We ran PBEsol on tetragonal UAsS [P4/nmm] and found that its atomic volume is 19 Å³/atom. In the lab, UAsS (P4/nmm) shows a volume of 20.41 Å³/atom (diffraction).
We ran r2SCAN+rVV10 on trigonal Cr₂MoSe₄Te₂ [P3m1] (at 3 GPa) (remark: not the ground state; doubtful) and found that its atomic volume is 20 Å³/atom.
When fcc copper (+1.5% uniaxial strain along [001]) is calculated with PET-OMat-S (machine-learned potential), the atomic volume is 12 Å³/atom. As measured, unstrained Cu (Fm-3m) has a volume of 11.81 Å³/atom (diffraction).
We ran optB88-vdW on Sn2Ti2S3Te5 [P3m1] and found that its atomic volume is 28 Å³/atom.
When trigonal Ta₄Mo₂C₃ [P3m1] is calculated with r2SCAN, the atomic volume is 13 Å³/atom.
When Cu3Se2 [R32] (+3.6% biaxial strain in the (0001) plane) is calculated with PBEsol, the atomic volume is 17 Å³/atom. Experiment gives unstrained Cu3Se2 (P-421m) a volume of 17.56 Å³/atom (diffraction).
We ran BLYP on CaZn5O6 [P3m1] and found that its atomic volume is 14 Å³/atom.
We ran PBEsol on orthorhombic TaRh₂ [Cmcm] and found that its atomic volume is 15 Å³/atom.
We ran SG4 on monoclinic Sc₂TlInSe₄ [P2/m] and found that its atomic volume is 24 Å³/atom.
When monoclinic Zn₂HgS₂Te [Cm] is calculated with PBEsol, the atomic volume is 24 Å³/atom.
We ran r2SCAN+rVV10 on CS2 [P42/mnm] and found that its atomic volume is 26 Å³/atom.
We ran r2SCAN+D3(BJ) on orthorhombic C₁₃H₆F₃I₂N [P2₁2₁2₁] (at 4 GPa) (remark: doubtful: the cell isn't fully relaxed) and found that its atomic volume is 11 Å³/atom. In the lab, C13H6F3I2N (P212121) at ambient pressure shows a volume of 13.91 Å³/atom (120 K, diffraction).